Calculated properties

Compound & Space group & Case & Theory & Remark & Result & experimental value \\
\hline
GaAlS₃ & Cc & -0.75% (001) biaxial strain & DFT (PBEsol) & - & energy relative to the unstrained cell 0.661 meV/atom; mean in-plane stress, positive in tension -0.544 GPa & - \\
CdGa2S4 & Fd-3m & - & optB88-vdW & - & electron effective mass 0.09 m_e & CdGa2S4 (I-4): electron mass 0.19 m_e (single crystal, in the basal plane, 10 K, analysis of measured exciton spectra) \\
BaSrZrSnO₆ & P4₂/mmc & - & DFT (PBEsol) & - & density 6.277 g/cm³; mean distance to the nearest neighbour 2.227 Å; lattice constant a 5.820 Å; lattice constant c 8.292 Å & - \\
BaGaGeH & P3m1 & +4.5% (112̄0) biaxial strain & r2SCAN meta-GGA & - & volume 23 Å³/atom & - \\
TiS & P6₃/mmc & - & DFT-LDA & without LO-TO splitting & highest zone-center phonon 373 cm-1 & - \\
PdAg₂Cu₃Sn₂ & Pm & - & PET-MAD-S 1.6 (machine-learned potential) & - & volume 16 Å³/atom & - \\
Pb₂SnTiO₆ & R3m & uniaxial strain ∥ [0001]: +1.6% & DFT-LDA & - & hole mass (harmonic mean over directions) 0.950 m_e & - \\
Cu₆TaNbS₈ & P4̄2m & - & PET-OMAD-S (machine-learned potential) & - & bulk modulus 42 GPa & - \\